Simulation summary

Compound	Symmetry	Theory	Remark	Result	measured
calcite CaCO3	R-3c	DFT-r2SCAN	-	bulk modulus B 83 GPa	bulk modulus = 74.8 GPa (calcite)
cubic Ba₂NiWO₆	Fm3̄m	vdW-DF2	-	E_form -2.6 eV/atom	-
OsO4	C2/c	r2SCAN+rVV10	-	atomisation energy per atom 5.02 eV/atom	-
ScAu	Pm-3m	DFT-r2SCAN	-	atomisation energy per atom 4.56 eV/atom	-
scheelite-type PbMoO₄	-	RPBE	of the electrons alone, at long wavelengths	refractive index n 2.19; birefringence Δn 0.0884	refractive index = 2.3 (mean index), size of the birefringence = 0.121 (wulfenite, at 589 nm, uniaxial negative)
B6O	R-3m	vdW-DF2	-	average volume per atom 7 Å³ per atom	volume = 7.34 Å³/atom (diffraction)
cubic LuPd₃	Pm3̄m	DFT (LDA)	-	cell parameter a 3.974 angstrom	a = 4.036 Å (diffraction)
BiTeCl	P63mc	r2SCANh	-	calculated minimum direct band gap 2.10 eV	band gap = 0.7 eV (polar hexagonal layered, optical spectroscopy)